DFT results

TaCo5 [C2/m] by DFT (PBEsol) => speed of sound (longitudinal, polycrystalline) 5.719 km/s, transverse elastic wave velocity in the polycrystal 3.004 km/s, θD from the mean sound velocity 445.5 K
BaCr2O5 [Pmmn] by r2SCAN meta-GGA => speed of sound (longitudinal, polycrystalline) 5.173 km/s, transverse elastic wave velocity in the polycrystal 2.906 km/s, θD from the mean sound velocity 398.8 K
MnCu5Al [P4/mmm] by r2SCAN meta-GGA (remark: not the ground state) => speed of sound (longitudinal, polycrystalline) 4.711 km/s, transverse elastic wave velocity in the polycrystal 2.016 km/s, θD from the mean sound velocity 285.1 K
TiAg3 [I4/mmm] by DFT (PBEsol) => speed of sound (longitudinal, polycrystalline) 4.439 km/s, transverse elastic wave velocity in the polycrystal 2.104 km/s, θD from the mean sound velocity 277.0 K
RhCoInAl [F-43m] by MACE-MPA-0 (machine-learned potential) => speed of sound (longitudinal, polycrystalline) 5.260 km/s, transverse elastic wave velocity in the polycrystal 2.669 km/s, θD from the mean sound velocity 364.4 K
MoCo2Pt [P4/mmm] by r2SCAN meta-GGA => speed of sound (longitudinal, polycrystalline) 5.381 km/s, transverse elastic wave velocity in the polycrystal 2.929 km/s, θD from the mean sound velocity 414.5 K
TaCo4Cu [F-43m] by DFT (PBEsol) => speed of sound (longitudinal, polycrystalline) 5.729 km/s, transverse elastic wave velocity in the polycrystal 2.973 km/s, θD from the mean sound velocity 438.9 K
Fe5Hg [Cmmm] by r2SCAN meta-GGA => speed of sound (longitudinal, polycrystalline) 4.695 km/s, transverse elastic wave velocity in the polycrystal 2.317 km/s, θD from the mean sound velocity 326.6 K
Hf8V3CrIr4 [Pm-3m] by PET-OMat-S (machine-learned potential) => speed of sound (longitudinal, polycrystalline) 4.231 km/s, transverse elastic wave velocity in the polycrystal 2.132 km/s, θD from the mean sound velocity 275.6 K
W4NiGaS8 [F-43m] by GFN1-xTB (tight binding) => speed of sound (longitudinal, polycrystalline) 4.585 km/s, transverse elastic wave velocity in the polycrystal 2.013 km/s, θD from the mean sound velocity 257.7 K
BaSnO3 [Pm-3m], at 12 GPa by rigid-ion Morse (force field) => speed of sound (longitudinal, polycrystalline) 6.819 km/s, transverse elastic wave velocity in the polycrystal 3.802 km/s, θD from the mean sound velocity 534.1 K; vs experimental value: BaSnO3 (Pm-3m) at ambient pressure: longitudinal speed of sound 6.373 km/s (polycrystal, 95% dense, ultrasonic pulse-echo), transverse speed of sound 3.814 km/s (polycrystal, 95% dense, ultrasonic pulse-echo); BaSnO3 (cubic, Pm-3m) at ambient pressure: Debye temperature 497 K (single crystal, calorimetric)
Sn3P4 [P-43m] by PET-OMat-S (machine-learned potential) => speed of sound (longitudinal, polycrystalline) 4.140 km/s, transverse elastic wave velocity in the polycrystal 2.483 km/s, θD from the mean sound velocity 276.8 K
Cs3NaNb4O12 [Im-3m] by SevenNet-0 (machine-learned potential) => speed of sound (longitudinal, polycrystalline) 7.268 km/s, transverse elastic wave velocity in the polycrystal 4.181 km/s, θD from the mean sound velocity 572.5 K
TiCoNi2 [P4/mmm], on the lattice of TiNi2Pd by r2SCAN meta-GGA => speed of sound (longitudinal, polycrystalline) 5.436 km/s, transverse elastic wave velocity in the polycrystal 3.181 km/s, θD from the mean sound velocity 451.3 K
HfSTe [F-43m] by DFT (PBEsol) => speed of sound (longitudinal, polycrystalline) 3.044 km/s, transverse elastic wave velocity in the polycrystal 1.662 km/s, θD from the mean sound velocity 184.5 K
Y4NO3 [Pm-3m] by SevenNet-l3i5 (machine-learned potential) => speed of sound (longitudinal, polycrystalline) 6.850 km/s, transverse elastic wave velocity in the polycrystal 3.534 km/s, θD from the mean sound velocity 485.6 K